Calculations on Ga4Al3As7 (Cm) (biaxial ε∥ = -2.4%, (100) plane) with LDA yield a unit cell dimension a of 13.39 Å, a b lattice parameter of 3.894 Å, a unit-cell parameter c of 11.65 Å, a density ρ of 4.852 g/cc, an average nearest-neighbour interatomic distance of 2.403 Å and a shortest center-to-vertex distance in the As coordination polyhedron of 2.398 Å.

With rev-vdW-DF2, we obtain for CoI2 (P-3m1) a unit cell dimension a of 3.848 Å, a unit-cell parameter c of 6.243 Å, a density ρ of 6.486 g/cc, an average nearest-neighbour interatomic distance of 2.652 Å, a shortest center-to-vertex distance in the Co coordination polyhedron of 2.652 Å and a first-shell Co bond distance (max.) of 2.652 Å. As measured, it has a = 3.96, c = 6.65 Å (CdI2 type) and a density of 5.68 g/cm³ (288 to 298 K).

With rev-vdW-DF2, we obtain for NiBrI (R3m) (biaxial ε∥ = -1%, (0001) plane) a unit cell dimension a of 3.759 Å, a unit-cell parameter c of 18.47 Å, a density ρ of 5.851 g/cc, an average nearest-neighbour interatomic distance of 2.607 Å, a shortest center-to-vertex distance in the Ni coordination polyhedron of 2.577 Å and a first-shell Ni bond distance (max.) of 2.665 Å.

Calculations on BiTe (P-3m1) (+2.4% biaxial strain in the (0001) plane) with PBE+D3(BJ) yield a unit cell dimension a of 4.533 Å, a unit-cell parameter c of 23.16 Å, a density ρ of 8.137 g/cc, an average nearest-neighbour interatomic distance of 3.124 Å, a shortest center-to-vertex distance in the Te coordination polyhedron of 3.097 Å and a first-shell Te bond distance (max.) of 3.271 Å. When unstrained BiTe (P-3m1) is measured, a = 6.47 Å (298 K). When unstrained BiTe (tsumoite, P-3m1) is measured, the density is 8.23 g/cm³.

Calculations on LuIn2Ga (P4/mmm) with PBEsol yield a unit cell dimension a of 4.369 Å, a unit-cell parameter c of 4.487 Å, a density ρ of 9.194 g/cc, an average nearest-neighbour interatomic distance of 3.090 Å, a shortest center-to-vertex distance in the In coordination polyhedron of 3.090 Å and a first-shell In bond distance (max.) of 3.132 Å.

Calculations on Ta2Nb2Si3Ge (Pm) (biaxial ε∥ = +0.75%, (001) plane) with PBEsol yield a unit cell dimension a of 4.956 Å, a b lattice parameter of 3.253 Å, a unit-cell parameter c of 7.936 Å, a density ρ of 9.146 g/cc, an average nearest-neighbour interatomic distance of 2.643 Å and a shortest center-to-vertex distance in the Ta coordination polyhedron of 2.629 Å.

With PBEsol, we obtain for ilmenite NaSbO3 (R-3) (biaxial ε∥ = +1%, (0001) plane) a unit cell dimension a of 5.388 Å, a unit-cell parameter c of 15.93 Å, a density ρ of 4.796 g/cc, an average nearest-neighbour interatomic distance of 2.072 Å, a shortest center-to-vertex distance in the Sb coordination polyhedron of 2.007 Å and a first-shell Sb bond distance (max.) of 2.036 Å. Experiment gives unstrained NaSbO3 (E2_2 (ilmenite type), R-3) a = 5.33, c = 15.98 Å. Experiment gives unstrained NaSbO3 (brizziite, R-3) a density of 4.82 g/cm³ (specific gravity).

Calculations on HfNiGeSi (Pmn2_1) (biaxial ε∥ = +1.2%, (010) plane) with PBEsol yield a unit cell dimension a of 3.926 Å, a b lattice parameter of 5.644 Å, a unit-cell parameter c of 5.353 Å, a density ρ of 9.462 g/cc, an average nearest-neighbour interatomic distance of 2.451 Å and a shortest center-to-vertex distance in the Ni coordination polyhedron of 2.342 Å.

Calculations on Ni3In2 (R-3m) with PBE yield a unit cell dimension a of 5.289 Å, a unit-cell parameter c of 19.37 Å, a density ρ of 8.613 g/cc, an average nearest-neighbour interatomic distance of 2.605 Å, a shortest center-to-vertex distance in the In coordination polyhedron of 2.649 Å and a first-shell In bond distance (max.) of 2.728 Å.

With r2SCAN+D3(BJ), we obtain for 2H-WS2 (P6_3/mmc) (-0.75% [11-20] uniaxial strain) a unit cell dimension a of 3.165 Å, a unit-cell parameter c of 12.42 Å, a density ρ of 7.675 g/cc, an average nearest-neighbour interatomic distance of 2.400 Å, a shortest center-to-vertex distance in the S coordination polyhedron of 2.400 Å and a first-shell S bond distance (max.) of 2.406 Å. Experiment gives unstrained WS2 (2H, P63/mmc) a = 3.154 Å. Experiment gives unstrained WS2 (tungstenite, hexagonal, P63/mmc) a density of 7.5 g/cm³ (283 K).

With PBEsol, we obtain for SiO2 (Fddd) a unit cell dimension a of 4.738 Å, a b lattice parameter of 9.484 Å, a unit-cell parameter c of 14.80 Å, a density ρ of 2.400 g/cc and an average nearest-neighbour interatomic distance of 1.616 Å. In experiments on SiO2 (phase not stated), the density is 2.65 g/cm³ (crystalline).

Calculations on Hf2ZrTiO8 (P-42m) (-1% [110] uniaxial strain) with PBEsol yield a unit cell dimension a of 5.019 Å, a unit-cell parameter c of 5.043 Å, a density ρ of 8.160 g/cc, an average nearest-neighbour interatomic distance of 1.986 Å, a shortest center-to-vertex distance in the Hf coordination polyhedron of 2.065 Å and a first-shell Hf bond distance (max.) of 2.319 Å.

Calculations on AlB5P6 (P-62m) with PBE+D3(BJ) yield a unit cell dimension a of 5.765 Å, a unit-cell parameter c of 6.814 Å, a density ρ of 2.259 g/cc, an average nearest-neighbour interatomic distance of 1.895 Å, a shortest center-to-vertex distance in the Al coordination polyhedron of 2.173 Å and a first-shell Al bond distance (max.) of 2.173 Å.

Calculations on NiPdSi2 (P21) (+3% biaxial strain in the (100) plane) with r2SCAN yield a unit cell dimension a of 4.309 Å, a b lattice parameter of 5.028 Å, a unit-cell parameter c of 4.804 Å, a density ρ of 7.069 g/cc, an average nearest-neighbour interatomic distance of 2.350 Å and a shortest center-to-vertex distance in the Pd coordination polyhedron of 2.391 Å.

With PBEsol, we obtain for W2MoO9 (P-3m1) (biaxial ε∥ = +0.75%, (0001) plane) a unit cell dimension a of 5.409 Å, a unit-cell parameter c of 6.514 Å, a density ρ of 6.112 g/cc, an average nearest-neighbour interatomic distance of 1.900 Å, a shortest center-to-vertex distance in the Mo coordination polyhedron of 1.897 Å and a first-shell Mo bond distance (max.) of 1.897 Å.

With PBEsol, we obtain for ZrWO5 (Pmn2_1) a unit cell dimension a of 3.839 Å, a b lattice parameter of 3.906 Å, a unit-cell parameter c of 13.39 Å, a density ρ of 5.872 g/cc, an average nearest-neighbour interatomic distance of 1.896 Å and a shortest center-to-vertex distance in the O coordination polyhedron of 1.780 Å.

With PBE+U, we obtain for NaFeF3 (Cmcm) a unit cell dimension a of 3.172 Å, a b lattice parameter of 10.40 Å and a unit-cell parameter c of 7.525 Å. Experiment gives NaFeF3 (Cmcm) a = 3.138, b = 10.209, c = 7.459 Å (on the paper's own axes).

With rev-vdW-DF2, we obtain for Sb4SeTe5 (Cm) a unit cell dimension a of 15.25 Å, a b lattice parameter of 4.242 Å, a unit-cell parameter c of 9.804 Å, a density ρ of 6.331 g/cc, an average nearest-neighbour interatomic distance of 2.861 Å and a β angle of the conventional unit cell of 95.21 °.

Calculations on CuAl2-type CrSb2 (I4/mcm) (AFM, alternating (001) planes) with PBEsol yield a unit cell dimension a of 6.379 Å, a unit-cell parameter c of 5.518 Å, a density ρ of 8.742 g/cc and an average nearest-neighbour interatomic distance of 2.762 Å. As measured, CrSb2 (loellingite, Pnnm) has a density of 7.24 g/cm³.

Calculations on MgMn4O8 (R-3m) with PBEsol yield a unit cell dimension a of 5.588 Å, a unit-cell parameter c of 14.89 Å, a density ρ of 4.604 g/cc and an average nearest-neighbour interatomic distance of 1.922 Å.

Calculations on NiCu2Al (F-43m) (at 1.5 GPa) with PBEsol yield a unit cell dimension a of 5.688 Å, a density ρ of 7.679 g/cc, an average nearest-neighbour interatomic distance of 2.463 Å, a shortest center-to-vertex distance in the Al coordination polyhedron of 2.463 Å, a first-shell Al bond distance (max.) of 2.463 Å and a ΔV/V of -0.876 %.

Calculations on γ-Nb4N3 (I4/mmm) (biaxial ε∥ = -2.4%, (001) plane) with LDA yield a unit cell dimension a of 4.217 Å, a unit-cell parameter c of 8.603 Å, a density ρ of 8.980 g/cc, an average nearest-neighbour interatomic distance of 2.109 Å, a shortest center-to-vertex distance in the N coordination polyhedron of 2.109 Å and a first-shell N bond distance (max.) of 2.154 Å. In experiments on unstrained Nb4N3 (γ, I4/mmm), a = 4.386, c = 8.683 Å. In experiments on unstrained NbN0.75 (alloy, γ, I4/mmm), the density is 8.32 g/cm³ (pycnometric).

Calculations on MgSiO3 (Cm) (at 2.5 GPa) with r2SCAN yield a unit cell dimension a of 12.01 Å, a b lattice parameter of 2.796 Å, a unit-cell parameter c of 5.946 Å, a density ρ of 3.462 g/cc, an average nearest-neighbour interatomic distance of 1.733 Å and a smallest separation between any magnesium atom and another atom of 1.814 Å. Experiment gives MgSiO3 (enstatite, Pbca) at ambient pressure a density of 3190 kg/m³, or 3.19 g/cm³.

Calculations on FeCoPtNi (Pmmm) (biaxial ε∥ = +1.2%, (010) plane) with PBEsol yield a unit cell dimension a of 3.627 Å, a b lattice parameter of 3.556 Å, a unit-cell parameter c of 3.729 Å, a density ρ of 12.73 g/cc, an average nearest-neighbour interatomic distance of 2.540 Å and a shortest center-to-vertex distance in the Co coordination polyhedron of 2.540 Å.

With PBE, we obtain for WTa3O8 (Cmmm) (biaxial ε∥ = +3%, (001) plane) a unit cell dimension a of 7.261 Å, a b lattice parameter of 7.297 Å, a unit-cell parameter c of 5.576 Å, a density ρ of 9.609 g/cc, an average nearest-neighbour interatomic distance of 2.066 Å and a shortest center-to-vertex distance in the Ta coordination polyhedron of 2.075 Å.

Calculations on Sm2YCdZn4 (R-3m) (-1% [0001] uniaxial strain) with LDA yield a unit cell dimension a of 4.864 Å, a unit-cell parameter c of 23.77 Å, a density ρ of 7.810 g/cc, an average nearest-neighbour interatomic distance of 2.925 Å, a shortest center-to-vertex distance in the Y coordination polyhedron of 2.980 Å and a first-shell Y bond distance (max.) of 2.995 Å.

With PBE, we obtain for ZnIn6GeN8 (P3m1) a unit cell dimension a of 6.996 Å, a unit-cell parameter c of 5.656 Å, a density ρ of 6.504 g/cc, an average nearest-neighbour interatomic distance of 2.040 Å, a shortest center-to-vertex distance in the Zn coordination polyhedron of 2.032 Å and a first-shell Zn bond distance (max.) of 2.061 Å.

With rev-vdW-DF2, we obtain for TaMoSe2Te2 (P-6m2) (-2.4% [1-100] uniaxial strain) a unit cell dimension a of 3.428 Å, a unit-cell parameter c of 13.54 Å, a density ρ of 8.195 g/cc, an average nearest-neighbour interatomic distance of 2.653 Å, a shortest center-to-vertex distance in the Mo coordination polyhedron of 2.712 Å and a first-shell Mo bond distance (max.) of 2.728 Å.

With PBEsol, we obtain for AgS (C2/c) a unit cell dimension a of 6.054 Å, a b lattice parameter of 4.229 Å, a unit-cell parameter c of 6.200 Å, a density ρ of 6.115 g/cc, an average nearest-neighbour interatomic distance of 2.412 Å and a β angle of the conventional unit cell of 106.7 °.

With PBE, we obtain for AuCu3Sn4 (P2/m) (biaxial ε∥ = +0.8%, (001) plane) a unit cell dimension a of 5.264 Å, a b lattice parameter of 4.312 Å, a unit-cell parameter c of 7.269 Å, a density ρ of 8.679 g/cc, an average nearest-neighbour interatomic distance of 2.677 Å and a shortest center-to-vertex distance in the Au coordination polyhedron of 2.632 Å.

Calculations on TiMoS3Se (P3m1) (biaxial ε∥ = -0.75%, (0001) plane) with rev-vdW-DF2 yield a unit cell dimension a of 3.249 Å, a unit-cell parameter c of 24.67 Å, a density ρ of 4.697 g/cc, an average nearest-neighbour interatomic distance of 2.435 Å, a shortest center-to-vertex distance in the Mo coordination polyhedron of 2.415 Å and a first-shell Mo bond distance (max.) of 2.538 Å.

Calculations on Ca2AlBiO6 (Fm-3m) (at 6 GPa) with r2SCAN yield a unit cell dimension a of 7.749 Å, a density ρ of 5.883 g/cc and an average nearest-neighbour interatomic distance of 2.047 Å.